Computed values

| Formula | Symmetry | Case | Functional | Result | expt. |
|---|---|---|---|---|---|
| YAlO3 | #62 | +1.2% uniaxial strain along [100] | SevenNet-l3i5 (machine-learned potential) | volume 10.5 Å³/atom | unstrained YAlO3 (P63/mmc): volume = 12.34 Å³/atom (diffraction) |
| La2Ge2Se | #166 | at 6 GPa | r2SCAN | density of states within about 0.2 eV of the Fermi level 0.323 states/eV per atom | - |
| ZnAgGaTe3 | #8 | - | PBEsol | lowest optical phonon at the zone centre (negative if imaginary) 32.31 cm⁻¹; mean lattice thermal conductivity at 300 K 3.992 W/(m K); mean lattice thermal conductivity at 300 K with a single isotope of each element 4.035 W/(m K) | - |
| Sr3Al2O6 | #139 | - | PBEsol | bulk modulus 131 GPa | - |
| Mg2Pd3Sn2 | #160 | - | PET-OMAD-S (machine-learned potential) | volume 18.1 Å³/atom | - |
| TaMoN2 | #25 | - | BLYP | density of states within about 0.2 eV of the Fermi level 0.389 states/eV per atom; mean Fermi velocity 4.351 10⁵ m/s | - |
| VRuPtAu | #47 | - | PBEsol | density of states within about 0.2 eV of the Fermi level 0.992 states/eV per atom; mean Fermi velocity 2.726 10⁵ m/s; spin polarisation near the Fermi level 48.01 %; largest spin moment on one atom 0.849 μB | - |
| SnGeSb2Se5 | R3m | - | rVV10 | formation energy -0.28 eV/atom | - |
| Cd2Zn3S3Te2 | #160 | - | PET-MAD-S 1.6 (machine-learned potential) | elastic constant C44 18.18 GPa; Poisson's ratio (Hill average) 0.325; longitudinal speed of sound in a polycrystal 4.038 km/s; transverse speed of sound in a polycrystal 2.058 km/s; elastic Debye temperature 233.9 K | - |
| BeZn2O3 | #36 | - | PBEsol | highest zone-centre vibration of the computed cell 722.8 cm⁻¹; energy of mixing from BeO and ZnO in the P63mc structure 19.17 meV/atom | - |
| In2AlAs3 | C2221 | - | PBEsol | longitudinal speed of sound in a polycrystal 4.469 km/s; transverse speed of sound in a polycrystal 2.450 km/s; elastic Debye temperature 273.8 K | - |
| Sr3S2Te | P-3m1 | - | PBEsol | theoretical smallest direct gap 2.009 eV | - |